Crystal	Symmetry	System	Functional	V/N [Å^3/atom]	observed
Cu3PS4	Pm	(001)-plane biaxial strain: +1.6%	DFT-LDA	16.9	unstrained Cu3PS4 (Pmn21): volume 17.52 Å³/atom (diffraction)